Compound	Symmetry	System	Method	Remark	Result	experiment
CsAgF2	R-3m	-	mBJ	-	m_e* 0.57 mₑ	-
SnSi3Ge4	Amm2	+2.4% uniaxial strain along [010]	PBEsol	-	maximum distance from Ge to its first-shell neighbors 2.599 Å; mean transverse strain ε_trans -0.541 %	-
Fe2Si5	P4/mmm	-3% biaxial strain in the (001) plane	PBE	-	strain perpendicular to the (001) plane 1.334 %	-
Nb3W3Al2	R32	-	PBEsol	-	ρ 11.45 g/cm^3; mean nearest-neighbor separation 2.593 Å; cell parameter a 7.146 Å; cell length c 8.701 Å; ⟨d_NN⟩ (W site, 14-fold coordination) 2.927 Å	-
2H-SnS2	-	-	PET-OMat-S+D3(BJ) (machine-learned potential)	-	wavenumber of the lowest-lying optical phonon at the Brillouin zone centre (negative if imaginary) 199.8 1/cm	-
sphalerite (ZnS)	-	-	PBE	-	ε_s 9.4	static permittivity = 8.9 (300 K, oscillator fit to infrared reflectivity)
cubic SrTiO3	Pm-3m	+2.4% biaxial strain in the (001) plane	PBEsol	-	energy relative to the unstrained structure 15.14 meV per atom; mean in-plane stress (negative in compression) 8.338 GPa	-
CdPSe3	R-3	+2% biaxial strain in the (0001) plane	r2SCAN+D3(BJ)	-	cell parameter a 6.648 Å; cell length c 19.88 Å; ρ 4.980 g/cm^3; mean nearest-neighbor separation 2.328 Å; minimum first-shell distance around Cd 2.847 Å; maximum distance from Cd to its first-shell neighbors 2.888 Å	unstrained CdPSe3 (rhombohedral, R-3): a = 6.512 Å, density = 5.2 g/cm³ (calculated from X-ray cell)
Ba2TiMoO6	Fm-3m	-	r²SCAN	doubtful: it includes the strain energy of another functional's geometry	formation energy per atom -3.01 eV/atom	-
InGaBiCl	P3m1	-	rev-vdW-DF2	-	volume per atom 30.0 Å³/atom	-
Pb2ZrTiO6	P4mm	-1.2% biaxial strain in the (100) plane	PBEsol	-	energy relative to the unstrained structure 2.768 meV per atom; mean in-plane stress (negative in compression) -2.828 GPa	-
CuS	P42/mmc	+1.6% uniaxial strain along [100]	PW91	-	computed band gap 0.00 eV	-
Co10NiCu	P3m1	+1.6% biaxial strain in the (0001) plane, other dimensions held	PBE	-	mean nearest-neighbor separation 2.478 Å; minimum first-shell distance around Ni 2.510 Å; maximum distance from Ni to its first-shell neighbors 2.542 Å	-
InGa2AlO6	R3	-	PBE	without LO-TO splitting	maximum zone-center phonon frequency (no LO-TO splitting) 649 1/cm	-
Re2MoO9	Cmmm	-	TPSS	-	computed band gap 0.00 eV	-
LuNbN2F2	P-4m2	-	PBE	-	volume per atom 12.1 Å³/atom	-
MgZn4S4Se	R3m	+4.5% uniaxial strain along [0001]	PBE	-	orientationally averaged effective hole mass (harmonic average) 0.572 mₑ; energy relative to the unstrained structure 13.56 meV per atom; uniaxial normal stress (compression negative) 4.607 GPa	-
Zn2PCl	P3m1	-	PBE+D3(BJ)	-	formation energy per atom -0.43 eV/atom	-
Fe2Ni	P-3m1	-	PET-OMat-S (machine-learned potential)	-	volume per atom 11.5 Å³/atom	-
In2Au2O3Se3	C2	on the lattice of In2Au2O3S3	PBEsol	-	mean nearest-neighbor separation 2.185 Å; ⟨d_NN⟩ (Se site, 2-fold coordination) 2.398 Å	-
SnWO3	-	2D slab	WC	-	mean density of states in a window of roughly ±0.2 eV centred on E_F 0.552 states/eV per atom	-
MoTaSTe3	P3m1	-	LDA (VWN)	-	mean density of states in a window of roughly ±0.2 eV centred on E_F 0.601 states/eV per atom	-
FeNiB2	Amm2	+1% uniaxial strain along [010]	PBEsol	-	magnetization M 0.24 μ_B/atom	-
Ga2PSb	P3m1	-	BLYP	-	volume per atom 27.4 Å³/atom	-
nitratine (NaNO3)	R-3c	-	HSE06@PBE	-	computed lowest direct band-gap energy E_dir 5.398 eV	-
MoSSe	P-6m2	-	rev-vdW-DF2	without LO-TO splitting	maximum zone-center phonon frequency (no LO-TO splitting) 452 1/cm	MoSSe (Janus 2H-type monolayer, P3m1): highest zone-centre phonon = 444 cm⁻¹ (monolayer, 10 K, Raman)
SrO	P63/mmc	started as wurtzite	MS2	doubtful: it includes the strain energy of another functional's geometry	formation energy per atom -2.69 eV/atom	SrO (Fm-3m): formation enthalpy = -3.068 eV/atom (298 K, Kubaschewski thermochemical tables)
TaW2MoS8	P-6m2	-	PBE	-	mean density of states in a window of roughly ±0.4 eV centred on E_F 0.172 states/eV per atom	-
TiNbCl6	Fm-3m	at 1 GPa	rVV10	-	mean density of states in a window of roughly ±0.2 eV centred on E_F 0.608 states/eV per atom	-
RuCoCu4Al6	P2/m	-	PBE	-	computed band gap 0.00 eV	-
Ba6TiSiO10	I-42m	-	MACE-MPA-0 (machine-learned potential)	without LO-TO splitting	maximum zone-center phonon frequency (no LO-TO splitting) 836 1/cm	-
CuAu-ordered GaAlAs2	P-4m2	-	PET-OMat-S (machine-learned potential)	without LO-TO splitting	maximum zone-center phonon frequency (no LO-TO splitting) 358 1/cm	-